Calculated properties

HfSi<sub>6</sub>C<sub>2</sub>Ge<sub>5</sub> [R3m, No. 160] by r²SCAN -> formation energy 0.1 eV per atom
Sc<sub>3</sub>TiIn<sub>4</sub> [I4/mmm, No. 139] by SevenNet-l3i5 (machine-learned potential) -> elastic constant C44 32.60 GPa, Poisson's ratio (Hill average) 0.347, longitudinal speed of sound in a polycrystal 4.216 km/s, transverse speed of sound in a polycrystal 2.038 km/s, elastic Debye temperature 243.9 K
LiYSn<sub>2</sub> [I4/mmm, No. 139] by rev-vdW-DF2 -> computed band gap 0.0 eV
LiRuBr<sub>4</sub> [I-4, No. 82] by HSE06 (remark: doubtful: a missing or small moment may come from starting with too little spin, or none; without LO-TO splitting) -> highest zone-center phonon 297 cm⁻¹
AlYO<sub>3</sub> [R-3, No. 148] by HSE06+BSE -> binding energy of the lowest direct exciton 0.835 eV, energy of the lowest bright exciton 5.657 eV, refractive index at 589 nm with excitons 2.066; vs experiment: AlYO3 (Pnma): refractive index 1.96
Cu2InAlTe2Se2 [P1] by HSE06 (remark: without LO-TO splitting) -> highest zone-center phonon 340 cm⁻¹
Pd3CuZn2 [P4/mmm] by HSE12s -> lowest optical phonon at the zone centre (negative if imaginary) 95.70 cm⁻¹
rocksalt ZnTe by r2SCAN+SOC -> volume 24 Å³ per atom; vs experiment: ZnTe (F-43m): volume 28.22 Å³/atom (diffraction)
GdFe2 [F-43m] by MACE-MPA-0 (machine-learned potential) -> lowest optical phonon at the zone centre (negative if imaginary) 120.2 cm⁻¹
Li<sub>2</sub>SOH<sub>2</sub> [Pmn2<sub>1</sub>, No. 31] by MACE-MPA-0 (machine-learned potential) -> volume 12 Å³ per atom
RbGaH<sub>4</sub> [F-43m, No. 216], +1% biaxial strain in the (111) plane, other dimensions held by GGA-PBEsol -> lowest optical phonon at the zone centre (negative if imaginary) 75.88 cm⁻¹, mean electronic relative permittivity 2.786, long-wavelength refractive index (mean over directions) 1.669, birefringence (extraordinary less ordinary index) 0.001
Fe<sub>3</sub>MnB<sub>2</sub> [Fmm2, No. 42] by GGA-PBEsol -> computed band gap 0.0 eV